DFT results

| formula | space group | system | theory | remark | volume [Å³/atom] | observed |
|---|---|---|---|---|---|---|
| c-boron nitride | - | - | PBEsol | - | 5.9 | volume 5.91 Å³/atom (diffraction) |
| hafnium orthosilicate | P-42_1m, tetragonal | - | PBEsol | - | 10.1 | HfSiO4 (I41/amd): volume 10.73 Å³/atom (diffraction) |
| La6Cu2SiGeSe14 | P3 | - | r²SCAN | - | 25.8 | - |
| RuIrNi2Si8 | P4/mmm, tetragonal | - | PET-OMat-S (machine-learned potential) | - | 14.4 | - |
| Mg4PdAg | P4/mmm, tetragonal | - | LDA | - | 17.7 | - |
| α-tungsten hexachloride | - | - | r2SCAN+D3(BJ) | - | 25.6 | volume 25.50 Å³/atom (diffraction) |
| Y2OH4 | R-3m | - | PBEsol | - | 9.4 | - |
| HgZn3S3Te | R3m | +1.6% uniaxial strain along [1-100] | HSE06 | - | 23.5 | - |
| NiAs-type PtBi | P63/mmc | - | BEEF-vdW | - | 24.6 | volume 22.13 Å³/atom (diffraction) |
| Pt5Se6Te4 | P3m1, trigonal | 1.5 GPa | rVV10 | - | 22.9 | - |
| Cd2Sn3O8 | C2/m, monoclinic | 3 GPa | vdW-DF2 | - | 14.9 | - |
| Hf3Fe2Ni | P4/mmm, tetragonal | - | AM05 | - | 15.0 | - |
| Ba3OS2 | P-3m1, trigonal | - | mBEEF | - | 29.0 | - |
| In2GaAlAs4 | R3m, rhombohedral | - | SevenNet-l3i5 (machine-learned potential) | - | 26.7 | - |
| La2ScZn | P4mm | - | HSE06 | doubtful: it relaxed to a cell whose proportions differ from the given one's by over 8% | 29.0 | - |
| Cs3RbAu2P2 | Pm, monoclinic | - | PET-MAD-S 1.6 (machine-learned potential) | - | 34.2 | - |
| dizirconium carbide | C2/m, monoclinic | - | HSE06 | - | 17.2 | - |
| wolframite-type scandium niobate | P2/c, monoclinic | +2% biaxial strain parallel to (001) | r²SCAN | - | 11.9 | - |
| sulphur | Cmme, orthorhombic | - | rev-vdW-DF2 | - | 24.0 | S (Fddd): volume 25.76 Å³/atom (298 K, diffraction) |
| PbSi2Ge3 | P3m1, trigonal | - | optB88-vdW | - | 25.5 | - |
| nickel carbodiimide | R-3m, rhombohedral | - | PBEsol | - | 9.3 | NiCN2 (P63/mmc): volume 9.98 Å³/atom (293 K, diffraction) |
| CoPt3Al4 | R3 | - | r²SCAN | - | 13.9 | - |
| K2Pd2PtTe4 | C2/m, monoclinic | - | LDA | doubtful: it relaxed to a cell whose proportions differ from the given one's by over 8% | 27.2 | - |
| In3TaS4 | I-43m, cubic | - | r²SCAN | - | 27.9 | - |